At the DFT (LDA) level, Fe3Co2Pd2 (R3m) (-3.6% [0001] uniaxial strain, lateral dimensions fixed) shows a mean nearest-neighbor separation of 2.403 Å, a smallest first-neighbour distance of iron of 2.307 Å and a longest Fe bond length in the first coordination shell of 2.576 Å.
According to DFT (PBE), a 2D slab of germanium monoselenide (GeSe) has a lowest zone-centre optic mode frequency (negative when imaginary) of 73.26 cm-1.
According to DFT (r2SCAN), AlBNSb (Cm) (-1.5% axial strain in the [010] direction) has a computed electronic band gap of 0.00 eV.
At the DFT (PBE) level, rhombohedral GaLaO3 (R-3c) (+2.4% biaxial strain in the (0001) plane) shows a strain energy of 14.50 meV/atom and a mean in-plane stress (negative in compression) of 7.734 GPa.
According to vdW-DF-C09, Sn5C3 (P-43m) has a density of states N(E) averaged over approximately EF ± 0.2 eV of 0.237 states/eV per atom.
According to SevenNet-l3i5 (machine-learned potential), Sn2GeSiO8 (Pm) has a total energy with respect to the P2/m-ordered phase of 3.354 meV/atom.
According to DFT (PBEsol), Nb3V2N5 (R-3m) has a V/N of 9.7 A^3/atom.
According to hybrid DFT (HSE06), a 2D slab of ScBiSb2Te6 (strained +0.5% along both in-plane axes) has a computed electronic band gap of 1.23 eV.
According to DFT (PBEsol), lithium scandate (LiScO2) (P41212) has a V/N of 12.8 A^3/atom.
According to DFT (PBEsol), NiPd (P-3m1) has a density of states N(E) averaged over approximately EF ± 0.2 eV of 1.713 states/eV per atom, a spin polarization near the Fermi level of -58.33 % and a maximum local spin moment of 0.802 Bohr magnetons.
In experiments on TiPt (Pm-3m), a = 3.192 Å (diffraction). At the DFT (PBEsol) level, β-TiPt shows a lattice constant a of 3.139 Å, a density of 13.04 g cm⁻³, a mean nearest-neighbor separation of 2.718 Å, a smallest first-neighbour distance of platinum of 2.718 Å and a longest Pt bond length in the first coordination shell of 2.718 Å.
According to DFT (PBEsol), Al6Sb5As (Pm) (-3% axial strain in the [100] direction) has a V/N of 27.8 A^3/atom.
At the DFT (LDA) level, SiTeO4 (Cmmm) shows a computed direct gap Eg,dir of 0.814 eV.
As measured, KTlO2 (R-3m) has a = 3.427 Å (CsCl2I type). According to DFT (PBEsol), KTlO2 (R-3m) has a density of 7.359 g cm⁻³, a mean nearest-neighbor separation of 2.416 Å, a lattice constant a of 3.445 Å, a lattice parameter c of 18.15 Å and a ⟨d⟩ from the K site to its 6 NNs of 2.700 Å.
At the DFT (PBEsol) level, PbSnSeTe (P4/mmm) ((001)-plane biaxial strain: -2%) shows a V/N of 28.9 A^3/atom.
Experimentally, unstrained CsBr (CsCl type, Pm-3m) has a band gap of 7.3 eV (mostly low-temperature values). According to WC, CsCl-type cesium bromide (+2.4% (110) biaxial strain, out-of-plane dimension fixed) has a computed electronic band gap of 4.26 eV.
At the SevenNet-0+D3(BJ) (machine-learned potential) level, zinc hexafluorostannate (ZnSnF6) (Pm) shows an E_form of -2.26 eV/atom.
According to SevenNet-0 (machine-learned potential), copper(II) stannate (CuSnO3) (R-3) has an E_form of -1.09 eV/atom.
At the HSE06@PBE level, SnGe2O6 (C2) (on the lattice of SnSi2O6) shows a computed direct gap Eg,dir of 4.450 eV.
At the DFT (LDA) level, SrNi2BiP (I4mm) shows a computed electronic band gap of 0.00 eV.
At the DFT (r2SCAN) level, Y2Sc2AlInN6 (P2/m) ((001)-plane biaxial strain: -1.5%) (remark: doubtful) shows a harmonic mean of the directional hole effective masses of 0.486 mₑ.
At the DFT (PBEsol) level, SrAl2HfO6 (R32) shows an E_form of -3.11 eV/atom.
In experiments on unstrained MoP (P-6m2), the volume is 14.35 Å³/atom (diffraction). According to DFT (PBEsol), molybdenum phosphide (MoP) (P63/mmc) ((10-10)-plane biaxial strain: -1.5%) has a V/N of 13.9 A^3/atom.
According to rVV10, GeBi2Se2Te2 (R3m) (remark: without LO-TO splitting) has an ω_max(Γ) of 178 cm-1.
At the DFT (LDA) level, NbMoS3Se (P3m1) (at 3 GPa) shows a V/N of 17.4 A^3/atom.
At the DFT (r2SCAN) level, Hf3ZrO8 (P1) ((001)-plane biaxial strain: -1.5%) shows a longest Hf bond length in the first coordination shell of 2.222 Å and an out-of-plane strain normal to (001) of 1.012 %.
According to hybrid DFT (HSE06), bismuth oxysulfide (Bi2O2S) (I4/mmm) (constrained to the Bi2O2Se lattice) has a computed direct gap Eg,dir of 2.311 eV.
According to DFT (r2SCAN), Sc2In2AlN5 (C2/m) (+1.5% axial strain in the [010] direction) has a harmonic mean of the directional hole effective masses of 0.715 mₑ, a strain energy of 2.483 meV/atom and a uniaxial tensile stress (negative in compression) of 4.850 GPa.
According to DFT (PBEsol), K10N3Br (P-6m2) has a V/N of 35.7 A^3/atom.
At the DFT (PBE) level, CdZnSSe (P3m1) (remark: doubtful) shows an average high-frequency dielectric constant of 6.758.
At the PBE+D3(BJ) level, tungsten diphosphide (WP2) (I4/mmm) shows an E_form of -0.14 eV/atom.
In the lab, MnPtGa (P63/mmc) shows a = 4.331, c = 5.574 Å (300 K, neutron powder diffraction). According to DFT (PBE), hexagonal MnPtGa has a lattice constant a of 4.351 Å, a lattice parameter c of 5.528 Å, a density of 11.72 g cm⁻³ and a mean nearest-neighbor separation of 2.596 Å.